Simulation summary

With hybrid DFT (HSE06), we obtain for NbNBr2 in #44 a calculated minimum direct energy gap of 1.68 eV.
Calculations on NaAcO2 in R-3m with DFT (r2SCAN) yield a volume of 18 Å³ per atom.
Calculations on MgHf2N3 in #164 with DFT (PBEsol) yield a crystal density of 10.48 g/cm^3 and a density of states at the Fermi level of 0.16 per eV per atom.
With DFT (r2SCAN), we obtain for BaNb7O9 in #123 a magnetic moment per atom of 0.0 μB per atom.
Calculations on rubidium trifluorozincate in #194 with DFT (r2SCAN) yield a volume of 16 Å³ per atom.
Calculations on Ra2PbF6 in #139 with DFT (r2SCAN) yield a high-frequency dielectric constant of 2.58.
Calculations on CsNaLiCl3 in #44 with the Bethe-Salpeter equation (on r2SCAN's bands) yield a lowest singlet exciton binding energy from the Bethe–Salpeter equation of 1.010 eV, a splitting between the lowest singlet and the lowest bright exciton of 0.000 meV, an E(first non-dark singlet) − E(S1) of 0.000 meV, a total oscillator strength of the first bright excitonic transition of 2.80 per nm³, a lowest bright exciton oscillator strength for optimally polarised light of 8.4 per nm³ and an exciton singlet–triplet splitting of 126.6 meV.
With DFT (PBEsol), we obtain for PaIO6 in R-3 a heat of formation of -1.7 eV per atom.
Calculations on Li3Al3SiCl16 in #218 with DFT (r2SCAN) yield a volume of 27 Å³ per atom.
With DFT (PBE), we obtain for SrPd2Si2 in #139 (wavelength: 633, thickness: 10) a lowest principal plasma energy of 5.08 eV, a R(633 nm) of 62 %, a plasmonic quality factor −ε1/ε2 at 633 nm of 0.85, a lightness L* of 77, a CIELAB a* of 2 and a CIELAB b* of 21.
With DFT (r2SCAN), we obtain for KCaF3 in Cmcm a crystal density of 2.79 g/cm^3, a ΔE vs. competing phases of 30 meV per atom and an energy of cohesion of 4.80 eV per atom. In experiments on KCaF3 (Pnma), the density is 2.67 g/cm³ (single crystal, laser host, lightly Yb-doped).
With DFT (r2SCAN), we obtain for defect chalcopyrite HgIn2Te4 in #82 a volume of 36 Å³ per atom. In the lab, it shows a volume of 33.81 Å³/atom (diffraction).
With G0W0 with the Bethe-Salpeter equation (from r2SCAN), we obtain for ZnC2PH6Cl in Cmc21 (remark: estimated for the indirect exciton, with the direct one at 4.00 eV) a calculated Eg^opt (G0W0+BSE) of 3.90 eV.
With r2SCAN+rVV10, we obtain for CsI2O5F in Cm a hydrostatic piezoelectric coefficient dh of 28.6 pC/N, a maximum shear piezoelectric coefficient of 77.8 pC/N and a largest squared coupling factor of the thickness-shear mode of 45.6 %.
Calculations on RbKPdTe2 in Pmmn with r2SCAN+rVV10 yield a volume of 33 Å³ per atom.
With DFT (r2SCAN), we obtain for NaLi4La3 in P4/mmm a heat of formation of 0.0 eV per atom.